First-principles data

We ran r2SCAN on SrAu2SnS4 (I222) and found that its Debye temperature derived from elastic moduli is 119.3 K.
When SrBi2O6 (P-31m, #162) is calculated with r2SCAN, the lattice constant a is 5.572 angstrom and the lattice parameter c is 5.366 angstrom. In the lab, it shows a = 5.541, c = 5.34 Å (diffraction).
We ran vdW-DF on a neutral Cu vacancy in Sr3Sc2Cu2O5Se2 (I4/mmm) (28-atom cell, from the pure elements) (remark: doubtful: it includes the strain energy of another functional's geometry) and found that its ΔEf is -0.03 eV.
We ran r2SCAN on a Sb atom occupying a Ni lattice site in L12 Ni3Ge (8.33% Sb substitution) and found that its electronic density of states near the Fermi level (within about 0.4 eV) is 0.680 states/eV per atom.
When a Cu atom occupying a Ge lattice site in a sheet of Ge2AlTaO6 (substituted fraction x = 1/6) is calculated with r2SCAN, the calculated widest band gap in the vicinity of the Fermi level is 3.177 eV and the calculated gap between the highest occupied and lowest unoccupied levels is 0.000 eV.
When Zr2Sb (I4/mmm, #139) is calculated with r2SCAN, the electronic density of states near the Fermi level (within about 0.2 eV) is 0.651 states/eV per atom.
When Y3Ag3Ga8 (C2/m, #12) is calculated with PBEsol, the electronic density of states near the Fermi level (within about 0.4 eV) is 0.292 states/eV per atom.
When ordered LaAs0.5Sb0.5 (P4/mmm, #123) is calculated with PET-OMat-S (machine-learned potential), the B0 is 55 GPa.
We ran HSE06 on Ti2NbWCu2 (P4mm, #99) and found that its calculated Eg is 0.00 eV.
When a Se atom occupying a Hg lattice site in cubic mercury telluride (F-43m, #216) (substituted fraction x = 1/16) is calculated with r2SCAN+rVV10, the substitution energy is 1.41 eV.
We ran HSE06 on a neutral La monovacancy in LaTa2Ir2 (I4/mmm, #139) (supercell size: 25 atoms, reference: pure elements) (remark: doubtful: it includes the strain energy of another functional's geometry) and found that its ΔEf is 4.57 eV.
When Mg6SSe5 (C2/m, #12) is calculated with AM05 (remark: doubtful), the conduction-band effective mass is 0.29 m₀.
When ordered Mg0.25Cd0.5Zn0.25O (C2/m, #12) is calculated with HSE06, the calculated Eg is 2.10 eV.
We ran HSE06 on SrLaGa2(010) surface (P2_1/m, #11) (6.5 Å thick) and found that its electronic density of states near the Fermi level (within about 0.2 eV) is 0.649 states/eV per atom.
When a neutral Se-on-Sn antisite (site 1 of 3) in Sn3Ge5Se2Te6 (Cm) (48-atom cell, from the pure elements) is calculated with rev-vdW-DF2 (remark: doubtful: it includes the strain energy of another functional's geometry), the ΔEf is 1.52 eV.
When Ca4Ag2Ga(0001) surface (R-3m, #166) (8.3 Å thick) is calculated with PBEsol, the calculated Eg is 0.00 eV.
When an As atom occupying a Se lattice site (site 2 of 5) in ordered Hg0.4Zn0.6Se (Cm, #8) (substituted fraction x = 1/15) is calculated with r2SCAN, the lattice constant a is 13.75 angstrom, the cell length b is 4.103 angstrom, the lattice parameter c is 10.19 angstrom, the average nearest-neighbor distance at the 4-coordinate dopant site is 2.431 angstrom and the relative change in volume per atom is -0.388 %.
When LaPd4Sn2 (P4_2/mnm, #136) is calculated with PBEsol, the heat of formation is -0.69 eV/atom.
When a two-dimensional crystal of ordered HfVS2Te0.5Se1.5 is calculated with rVV10 (remark: doubtful: it includes the strain energy of another functional's geometry), the alloy formation energy referenced to the corresponding HfVS2Te2 and HfVS2Se2 sheets is -4.086 meV/atom.
We ran r2SCAN on In substituting for Pd in Pd2B (Pnnm) (1 in 16) and found that its substitution energy is 1.45 eV.
We ran LDA on the (110) surface of monoclinic HfO2 (P21/c) (7.2 Å film) and found that its electron affinity χ is 2.51 eV. Measurements on HfO2 (phase not stated) find an electron affinity of 2.7 eV.
We ran PBEsol on Sr3PtGa3Ge2 (P31m, #157) and found that its electronic density of states near the Fermi level (within about 0.4 eV) is 0.406 states/eV per atom.
When Sn2GeSSe5 (Cm, #8) is calculated with vdW-DF3-opt1, the hole effective mass mh* harmonically averaged over directions is 0.932 m₀ and the formation energy referenced to the P31m phases of Sn3SSe5 and Ge3SSe5 is 12.13 meV/atom.
We ran PBEsol on ordered Al0.5Ga0.5O (Imm2, #44) (remark: doubtful: it relaxed to a cell whose proportions differ from the given one's by over 8%) and found that its VRH shear modulus G is 49.19 GPa, its Young's modulus (Voigt–Reuss–Hill average) is 127.8 GPa, its polycrystalline Poisson's ratio ν (Hill average) is 0.299, its polycrystalline longitudinal sound velocity is 6.478 km/s, its transverse wave speed cT in a polycrystalline solid is 3.471 km/s and its Debye temperature derived from elastic moduli is 489.8 K.
When ordered UMo0.5W0.5B4 (Amm2, #38) is calculated with PBEsol, the electronic density of states near the Fermi level (within about 0.4 eV) is 0.811 states/eV per atom and the formation energy referenced to the Cmmm phases of UMoB4 and UWB4 is -0.387 meV/atom.
When Hf4Co2SnSb (P-1, #2) is calculated with mBEEF (remark: doubtful: it includes the strain energy of another functional's geometry), the formation energy referenced to the P21/m phases of Hf2CoSn and Hf2CoSb is 2.497 meV/atom.
When a Ni atom occupying an Ag lattice site in φ-AgIn2 (substituted fraction x = 1/8) is calculated with PET-OMat-S (machine-learned potential), the substitution energy is 0.01 eV.
When La4RuGa2 (P1, #1) is calculated with PBEsol, the lattice constant a is 7.148 angstrom, the cell length b is 7.720 angstrom and the lattice parameter c is 7.765 angstrom.
When a Re atom occupying a Si lattice site in trinickel silicide (Pm-3m, #221) (25% Re substitution) is calculated with HSE03, the electronic density of states near the Fermi level (within about 0.4 eV) is 0.525 states/eV per atom.
When Bi3InTe6 (Cm, #8) is calculated with PBEsol+D3(BJ), the calculated gap between the highest occupied and lowest unoccupied levels is 0.182 eV.
When a Ta atom occupying a Zr lattice site in Zr4PtGa (I422, #97) (substituted fraction x = 1/16) is calculated with PBEsol, the electronic density of states near the Fermi level (within about 0.4 eV) is 1.042 states/eV per atom.
When MgLaCdIn (F-43m) is calculated with HSE06, the calculated Eg is 0.00 eV.